{"compound": "tetragonal Ba2TaRuO6", "space_group": "P4/mmm, No. 123", "method": "DFT-PBEsol", "enthalpy of formation [eV atom⁻¹]": -2.6}
{"compound": "alpha-GeTe", "measured": "shear modulus 23.4 GPa (ultrasonic pulse-echo time of flight), Young's modulus 50.9 GPa (resonant ultrasound spectroscopy at room temperature)", "method": "RPBE", "G_VRH [GPa]": 17.78, "E_Hill [GPa]": 42.75, "elastic stiffness constant C11 [GPa]": 74.54, "elastic stiffness constant C12 [GPa]": 16.25, "elastic stiffness constant C13 [GPa]": 12.66}
{"compound": "Pb5C2Ge3", "space_group": "I-4m2", "method": "DFT-PBEsol", "volume [Å³ per atom]": 26}
{"compound": "trigonal In2AlGaSSe3", "space_group": "P3m1, No. 156", "method": "PBE+D3(BJ)", "enthalpy of formation [eV atom⁻¹]": -0.5}